DFT results

| compound | space group | case | method | remark | calculated E_g^dir [eV] | lab value |
|---|---|---|---|---|---|---|
| Pb3HfTi2O9 | Cmmm | - | SCAN | - | 2.508 | - |
| MgZn₅STe₅ | P3m1, No. 156 | at the lattice parameters of CdZn₅STe₅ | rev-vdW-DF2 | - | 0.545 | - |
| Mo2S3Se | P3m1 | -1% uniaxial strain along [1-100] | HSE06@PBE | - | 2.002 | - |
| rock salt PbSe | - | - | DFT-LDA | doubtful: the gap is so narrow that the bands may be crossed or inverted | 0.141 | smallest direct gap = 0.29 eV (rocksalt, 300 K) |
| CuInP2Se6 | - | sheet, -1% uniaxial strain along a shortest lattice vector | DFT (PBEsol) | - | 0.573 | - |
| GeBi3SbTe7 | P3m1 | -3% biaxial strain in the (0001) plane | DFT (PBE) | - | 0.539 | - |
| Sc5In2N7 | I4/mmm | - | DFT (PBEsol) | doubtful: the gap is so narrow that the bands may be crossed or inverted | 0.137 | - |
| NaLiS2 | P63/mmc | +3% biaxial strain in the (0001) plane, other dimensions held | GW (G0W0@PBE) | - | 2.700 | - |
| CrO3 | Ama2 | -1.2% biaxial strain in the (001) plane | HSE06 hybrid DFT | - | 3.402 | unstrained CrO3 (Ama2): optical gap = 2.0 eV |
| tausonite (SrTiO₃) | - | - | HSE06 hybrid DFT | - | 3.687 | smallest direct gap = 3.85 eV (spectroscopic ellipsometry at room temperature) |
| CsAu | Pm3̄m, No. 221 | - | HSE06 hybrid DFT | - | 1.268 | - |
| LaYGa₂O₆ | P4/mmm, No. 123 | under 6 GPa | DFT (PBE) | - | 3.141 | - |
| ordered LiTa₀.₅Nb₀.₅O₃ | R3, No. 146 | under 7.5 GPa | HSE06@PBE | - | 5.982 | - |
| Cd₃TeS₂ | Cmc2₁, No. 36 | - | DFT (PBEsol) | - | 0.919 | - |
| LiAgClBr | P4/mmm | -2.4% biaxial strain in the (100) plane | revTPSS | - | 3.305 | - |
| ordered Si₀.₅Ge₀.₂₅Sn₀.₂₅ | Pmm2, No. 25 | - | PW91 | doubtful: the gap is so narrow that the bands may be crossed or inverted | 0.350 | - |